Computed values

Task: estimate the Boltzmann equation in r2SCAN+rVV10, with Hg's mass set to 65 result for Cu2HgSiTe2Se2 (Fmm2) (temperature: 300, mass of: Hg, mass: 65.0).
Answer: average lattice thermal conductivity at 300 K (BTE, r2SCAN) with the atomic mass of one element changed 1.14 W m⁻¹ K⁻¹, largest eigenvalue of κ_lat (r2SCAN, phonon BTE, T = 300 K, one element's mass altered) 1.37 W m⁻¹ K⁻¹, lattice thermal conductivity along the least conductive direction at 300 K (BTE, r2SCAN, one element's atomic mass modified) 0.86 W m⁻¹ K⁻¹, ratio of maximum to minimum directional lattice thermal conductivity at 300 K from the Boltzmann transport equation with r2SCAN and an altered atomic mass for one element 1.59, mean phonon thermal conductivity of the isotopically pure crystal at 300 K from the Boltzmann transport equation in r2SCAN, with the mass of one element altered 1.15 W m⁻¹ K⁻¹ and mean relative phonon linewidth at 300 K (BTE, r2SCAN, one element's mass changed) 4.88 %

Task: estimate the r²SCAN result for the (001) surface of KBrO4 (Pnma).
Answer: surface energy γ 0.15 J/m^2

Q: What does r²SCAN give for matlockite-type SrClF?
A: The V/N is 19.8 Å³/atom.
In experiments on SrClF (P4/nmm), the volume is 19.74 Å³/atom (diffraction).

Q: What does r2SCAN+rVV10 give for the (11-1) surface of NaInSi2O6 clinopyroxene?
A: The surface energy γ is 1.11 J/m^2.

Task: estimate the r²SCAN result for BaTi2O5 (Cmcm).
Answer: net spin moment 0.00 μB/atom

Task: estimate the r2SCAN's bands fitted to HSE06's (with spin-orbit coupling) result for Mg3CdS4 (Pmn21) (temperature: 900, bands: hse06, carriers: holes, doping: 19).
Answer: Eg used (HSE06+SOC) 3.87 eV

Q: What does r2SCAN+rVV10 give for HoNi2B (P6422) (remark: 4f moments left out)?
A: The net spin moment is 0.00 μB/atom.

Q: What does Boltzmann equation in r2SCAN+rVV10 give for orthorhombic LiGaS2?
A: The coherence fraction κC/(κP + κC) at 300 K from r2SCAN BTE calculations is 1.20 %, the highest-to-lowest directional ratio of lattice thermal conductivity κl at 300 K obtained by solving the BTE with r2SCAN force constants is 1.24, the 300 K lattice thermal conductivity (LTC) in the lowest-κ direction from r2SCAN Boltzmann transport calculations is 10.55 W m⁻¹ K⁻¹, the average phonon broadening relative to mode frequency at 300 K from the BTE with the r2SCAN functional is 0.84 % and the r2SCAN BTE lattice thermal conductivity at 300 K, averaged over x, y and z is 11.69 W m⁻¹ K⁻¹.
As measured, it has a thermal conductivity of 8.44 W/(m K) (along a, 296.5 K, laser flash).

Task: estimate the AMSET without the carriers' screening of phonons (r2SCAN's bands fitted to HSE06's, with spin-orbit coupling) result for Ag2InGaO4 (P-3m1).
Answer: AMSET-calculated electron mobility μe at 600 K 43 cm2/V·s, (S²σ)_max (n-type, T = 600 K, AMSET) 3.6 μW/(cm K²), Seebeck coefficient calculated with AMSET at 600 K and an electron concentration of 10¹⁹ cm⁻³ -232 μV K⁻¹, maximum figure of merit zT under electron doping at 600 K using an assumed lattice thermal conductivity 0.17, electron mobility μe at 600 K along the second-highest-mobility axis (AMSET) 36 cm2/V·s and Fröhlich scattering rate for electrons in the pristine material at 600 K 111.0 per ps

Task: estimate the HSE06+D3 result for SbSeI (Pnma).
Answer: V/N 29.5 Å³/atom
Experimentally, it has a volume of 31.15 Å³/atom (diffraction).

Q: What does r²SCAN give for PrThPd6 (P4/mmm) (remark: 4f moments left out)?
A: The net spin moment is 0.00 μB/atom.

Task: estimate the r2SCAN+rVV10 result for HfTa2Te6 (C2/m).
Answer: plasma energy along the a direction 2.08 eV, ωp (E ∥ b) 2.69 eV, c-axis plasma frequency 0.78 eV and largest principal plasma frequency 2.69 eV